{"compound": "Zn2InN", "space_group": "R-3m, No. 166", "method": "r2SCAN meta-GGA", "density of states within about 0.2 eV of the Fermi level [states/eV per atom]": 0.233, "mean Fermi velocity [10⁵ m/s]": 5.941, "Drude plasma energy (mean over directions) [eV]": 4.873, "Drude plasma energy (in the basal plane) [eV]": 5.472, "resistivity times mean free path, ρλ (mean over directions) [10⁻¹⁶ Ω m²]": 17.69, "resistivity times mean free path, ρλ (in the basal plane) [10⁻¹⁶ Ω m²]": 16.36}
{"compound": "Ta2Ti2CN", "space_group": "P-3m1, No. 164", "method": "DFT-LDA", "density of states within about 0.2 eV of the Fermi level [states/eV per atom]": 0.728}
{"compound": "ScTi4Cu", "space_group": "P4/mmm, No. 123", "method": "HSE06 hybrid DFT", "density of states within about 0.2 eV of the Fermi level [states/eV per atom]": 0.412}
{"compound": "WMoRu5Ag", "space_group": "Amm2, No. 38", "method": "HSE06 hybrid DFT", "density of states within about 0.2 eV of the Fermi level [states/eV per atom]": 0.470}
{"compound": "D03 Fe3Ge", "system": "under biaxial strain of +2% in the (110) plane", "method": "r2SCAN+rVV10", "density of states within about 0.2 eV of the Fermi level [states/eV per atom]": 0.754, "mean Fermi velocity [10⁵ m/s]": 3.575, "spin polarisation near the Fermi level [%]": -50.96, "largest spin moment on one atom [μB]": 2.692, "observed": "unstrained Fe3Ge (Pm-3m): ordered moment 2.2 μB (for Fe, magnetization and Mossbauer spectroscopy)"}
{"compound": "MnRh2Al", "space_group": "Fm-3m, No. 225", "method": "DFT-LDA", "density of states within about 0.2 eV of the Fermi level [states/eV per atom]": 0.615, "mean Fermi velocity [10⁵ m/s]": 2.031, "spin polarisation near the Fermi level [%]": 86.29, "largest spin moment on one atom [μB]": 3.277}
{"compound": "SrMgAg2In2", "space_group": "P-3m1, No. 164", "system": "sheared by +1.5% between the [1-100] and [0001] axes", "method": "r2SCAN meta-GGA", "density of states within about 0.2 eV of the Fermi level [states/eV per atom]": 0.395, "energy relative to the unstrained cell [meV/atom]": 0.286, "shear stress [GPa]": 0.254}
{"compound": "ZrTiC2", "space_group": "P-3m1, No. 164", "system": "constrained to the ZrTiN2 lattice", "method": "DFT-LDA", "density of states within about 0.2 eV of the Fermi level [states/eV per atom]": 0.168}